Calculated properties

| compound | space group | method | average volume per atom [Å3/atom] | measured |
|---|---|---|---|---|
| KGe3N3 | P21/c | DFT-r2SCAN | 15.7 | - |
| Nb2VGa | P42/mmc | DFT-r2SCAN | 16.4 | - |
| InTiN2 | P3 | DFT-r2SCAN | 12.9 | - |
| ZrMo2N4 | Immm | DFT-r2SCAN | 10.7 | - |
| Lu4Cu4Mn3FeSc4O20 | P1 | r2SCAN+U | 12.5 | - |
| Ta3Te | P21/m | DFT-r2SCAN | 22.8 | - |
| Mg3RuO5 | Cmc21 | DFT-r2SCAN | 9.9 | - |
| InRuO4 | P21/c | DFT-r2SCAN | 11.6 | - |
| Ag3ZnO2 | Pmm2 | DFT-r2SCAN | 14.6 | - |
| MoAu5P4 | Cmc21 | r2SCAN+rVV10 | 17.0 | - |
| BaNi3Se4 | P-1 | DFT-r2SCAN | 21.7 | - |
| CaMnTiN3 | C2/m | DFT-r2SCAN | 11.6 | - |
| BaZnPtTe3 | P21/m | DFT-r2SCAN | 29.2 | - |
| ErH2(BH4) | Pban | HSE06+D3 | 8.2 | - |
| ScBe4C2N | R3m | DFT-r2SCAN | 7.9 | - |
| Ni2Rh2O5 | C2/m | r2SCAN+U | 10.5 | - |
| Rb2KZrTeBrF4 | I4mm | DFT-r2SCAN | 28.1 | - |
| Y2Zn2O5 | C2/c | DFT-r2SCAN | 14.2 | - |
| Fe3Co2 | I4/mmm | DFT-r2SCAN | 11.5 | - |
| C2N2S | Pbca | HSE06+D3 | 21.1 | volume = 18.88 Å³/atom (diffraction) |
| Pt3Ge5 | P4/mmm | DFT-r2SCAN | 18.2 | - |
| YRhH6 | R-3m | DFT-r2SCAN | 8.2 | - |
| ZrTi2Mo2N5 | C2/m | DFT-r2SCAN | 10.3 | - |
| ScSe2 | C2/m | r2SCAN+rVV10 | 23.9 | - |
| Ru2SiO7 | P2 | r2SCAN+rVV10 | 11.7 | - |
| Sn2O4Se | P21 | r2SCAN+rVV10 | 14.8 | - |
| FeNb2O7 | P-1 | r2SCAN+U+rVV10 | 12.3 | - |
| K6Be4O(CO3)6 | R-3 | DFT-r2SCAN | 14.1 | volume = 14.10 Å³/atom (diffraction) |
| La2Mo2O7 | Fd-3m | DFT-r2SCAN | 13.5 | La2Mo2O7 (Pnnm): volume = 13.05 Å³/atom (diffraction) |
| BaMnGe | P4/nmm | DFT-r2SCAN | 27.0 | volume = 26.73 Å³/atom (diffraction) |
| brezinaite (Cr3S4) | - | DFT-r2SCAN | 16.7 | volume = 15.71 Å³/atom (diffraction) |
| Nb2VMn6 | Cm | DFT-r2SCAN | 14.3 | - |